Simulation summary

| Formula | Space group | Case | Method | Remark | Electron band mass [mₑ] | observed |
|---|---|---|---|---|---|---|
| ZnSe | P3m1 | - | revPBE | - | 0.11 | ZnSe (F-43m): electron mass = 0.13 m_e |
| C6 Hf1 Si5 | R3, No. 146 | - | GFN1-xTB (tight binding) | doubtful | 5.92 | - |
| Ag1 P2 | P21/c, No. 14 | (001) biaxial strain, ε = +1% | PBEsol+D3 | doubtful | 0.37 | - |
| Cs2SrPbCl6 | P4/mmm | - | PBEsol+D3 | - | 0.30 | - |
| Ca1 H12 I2 O6 | P321, No. 150 | cell parameters taken from CaH12O6Br2 | AM05 | - | 0.37 | - |
| Au2 S3 Si1 | Cc, No. 9 | - | GGA-PBE | - | 0.51 | - |
| ordered In0.75Ga0.25S | Cm, No. 8 | - | PBE+D3(BJ) | - | 0.16 | - |
| ordered Hf0.5Zr0.5O2 | I41/a, No. 88 | under biaxial strain of +3% in the (001) plane, other dimensions fixed | GGA-PBE | - | 0.83 | - |
| ordered LaTa0.5Nb0.5O4 | P2, No. 3 | uniaxial strain ε = +0.5% along [001] | GGA-PBEsol | - | 2.29 | - |
| cubic ZnTe | - | (001) biaxial strain, ε = +3.6% | DFT-LDA | - | 0.08 | unstrained ZnTe (cubic, F-43m): electron mass = 0.122 m_e |
| O6 Pb3 S1 | - | nanosheet | GGA-PBE | - | 0.59 | - |
| Al1 Bi1 O3 | R3m, No. 160 | (0001) biaxial strain, ε = +0.5% | GGA-PBEsol | - | 0.30 | - |
| B1 NaBr | - | (001) biaxial strain, ε = -2.4% | PBE+D3(BJ) | - | 0.31 | - |
| Mg2 O3 Zn1 | P-3m1, No. 164 | - | GGA-PBE | - | 0.33 | - |
| Bi1 Sb3 Te6 | - | nanosheet, biaxial in-plane strain ε = +1% | GGA-PBEsol | - | 0.09 | - |
| As1 C1 Cs1 Y2 | P4mm, No. 99 | - | GGA-PBE | - | 0.68 | - |
| cubic Cs2AgBiBr6 | - | - | GGA-PBEsol | - | 0.28 | - |
| Al1 In1 O3 | R-3c, No. 167 | - | SCAN | - | 0.31 | - |
| Al6P5As | Cm | - | WC | doubtful | 0.20 | - |
| ordered In0.75Ga0.25Se | P3m1, No. 156 | (10-10) biaxial strain, ε = -1% | PBE+D3(BJ) | doubtful: the gap is so narrow that the bands may be inverted | 0.06 | - |
| ordered MoS0.5Se1.5 | P-6m2, No. 187 | (0001) biaxial strain, ε = -0.5% | GGA-PBEsol | - | 0.64 | - |
| Ba2 Cs1 I2 P1 | P-6m2, No. 187 | cell parameters taken from CsBa2PBr2 | DFT-LDA | - | 0.46 | - |
| MgZn3O4 | P3m1 | -3.6% biaxial strain in the (0001) plane, other dimensions held | GGA-PBEsol | doubtful: the differences between the cells may be largely numerical noise or rounding | 0.21 | - |
| W2Se3S | Cm | - | PBE+D3(BJ) | doubtful | 0.49 | - |